{"compound": "intermetallic WRuIr2", "space_group": "#38", "method": "PET-OMat-S (machine-learned potential)", "ΔEf [eV/atom]": -0.3}
{"compound": "tantalum niobium tungsten carbide (TaNbW2C3)", "space_group": "#160", "method": "DFT (PBEsol)", "volume [Å³ per atom]": 12}
{"compound": "indium bismuth sulfide (InBiS)", "space_group": "#12", "method": "GW (G0W0 from PBEsol)", "calculated bandgap energy [eV]": 1.0}
{"compound": "silver gold sulfide (Ag3AuS2)", "space_group": "#166", "method": "DFT (PBEsol)", "volume [Å³ per atom]": 25, "expt.": "Ag3AuS2 (P4132): volume = 19.13 Å³/atom (diffraction)"}
{"compound": "ordered Mg0.5Zn0.5Se0.5S0.5", "space_group": "#1", "system": "under biaxial strain of -1.2% in the (001) plane", "method": "DFT (PBEsol)", "calculated Eg^dir [eV]": 1.775}
{"compound": "VBiO5", "space_group": "C2/c", "method": "HSE06 hybrid DFT", "calculated bandgap energy [eV]": 2.2}
{"compound": "intermetallic TiNbMo2", "space_group": "#225", "method": "PET-OMAD-S (machine-learned potential)", "vL (polycrystal) [km/s]": 5.091, "polycrystalline shear wave velocity [km/s]": 2.008, "Debye temperature from elastic constants [K]": 269.9}
{"compound": "ordered Hf0.5Zr0.5O2", "space_group": "#31", "method": "r2SCAN meta-GGA", "lowest optical-branch frequency at the BZ center (negative for an imaginary mode) [cm^-1]": 89.36, "average high-frequency dielectric constant": 5.539, "static refractive index n(0) averaged over directions": 2.354}
{"compound": "tantalum niobium vanadium nitride (TaNbVN3)", "space_group": "#174", "method": "BEEF-vdW", "volume [Å³ per atom]": 11}
{"compound": "PbSi7C2Ge6", "space_group": "#44", "method": "r2SCAN meta-GGA", "length of lattice vector a [Å]": 7.381, "b [Å]": 7.571, "unit-cell parameter c [Å]": 10.83, "calculated density [g/cc]": 4.738, "mean nearest-neighbour distance [Å]": 2.197, "shortest Si–neighbor distance in the first coordination shell [Å]": 1.978}
{"compound": "aluminum monoxycarbide (Al2CO)", "space_group": "#115", "system": "under biaxial strain of -2% in the (001) plane", "method": "RS-DDH", "calculated Eg^dir [eV]": 2.371}
{"compound": "calcium iridium platinum nitride (Ca2IrPtN2)", "space_group": "#47", "method": "DFT (PBEsol)", "N(E) within ~0.2 eV of EF [states/eV per atom]": 0.298, "arithmetic mean of the Voigt and Reuss shear moduli [GPa]": 58.67, "polycrystalline Young's modulus (Hill) [GPa]": 151.9, "free-carrier plasma energy averaged over all directions [eV]": 5.393, "product of resistivity and electron mean free path, averaged over directions [10⁻¹⁶ Ω m²]": 13.76, "Hill-averaged Poisson ratio": 0.294}
{"compound": "Ba2Zn2OSe2F2", "space_group": "I4/mmm", "method": "optB88-vdW", "hole conductivity effective mass (directional harmonic mean) [mₑ]": 2.004}
{"compound": "intermetallic LuZr3Al8", "space_group": "#156", "method": "HSE06 hybrid DFT", "calculated bandgap energy [eV]": 0.0}
{"compound": "Hg6SeSTe4", "space_group": "#5", "method": "r2SCAN+rVV10", "calculated Eg^dir [eV]": 0.767}
{"compound": "boron nitride (BN)", "space_group": "#187", "system": "external pressure of 4.5 GPa", "method": "GFN1-xTB (tight binding)", "volume [Å³ per atom]": 8, "expt.": "BN (F-43m) at ambient pressure: volume = 5.91 Å³/atom (diffraction)"}
{"compound": "TaNbPt2", "space_group": "C2/m", "system": "+2.4% biaxial strain in the (001) plane", "method": "HSE06 hybrid DFT", "N(E) within ~0.2 eV of EF [states/eV per atom]": 0.624, "total energy per atom referenced to zero strain [meV per atom]": 27.08, "average in-plane normal stress (+ tensile, − compressive) [GPa]": 10.65}
{"compound": "ordered K0.5Rb0.5AlSi", "space_group": "#99", "method": "DFT (PBEsol)", "calculated bandgap energy [eV]": 0.0}
{"compound": "SrZnOTe", "space_group": "P63mc", "system": "-1.5% biaxial strain in the (10-10) plane", "method": "r2SCAN meta-GGA", "unit-cell parameter c [Å]": 12.19, "calculated density [g/cc]": 5.354, "mean nearest-neighbour distance [Å]": 2.221, "shortest Sr–neighbor distance in the first coordination shell [Å]": 2.469, "first-shell Sr bond distance (max.) [Å]": 2.486, "ε⊥ (normal to the (10-10) plane) [%]": 1.075}
{"compound": "BAl3P3Sb", "space_group": "#38", "method": "PBEsol+D3(BJ)", "calculated bandgap energy [eV]": 0.6}
{"compound": "cesium azide (CsN3)", "space_group": "#166", "method": "DD-PBE0", "calculated bandgap energy [eV]": 7.1}
{"compound": "TaMoGe2Si2", "space_group": "#38", "method": "AM05", "N(E) within ~0.2 eV of EF [states/eV per atom]": 0.279}
{"compound": "intermetallic MoCu", "space_group": "#38", "system": "keeping the MoAg lattice", "method": "DFT (PBEsol)", "N(E) within ~0.2 eV of EF [states/eV per atom]": 0.736}
{"compound": "Ba2Zn3", "space_group": "P-3m1", "method": "r2SCAN meta-GGA", "resistivity ρ at 300 K [μΩ cm]": 61}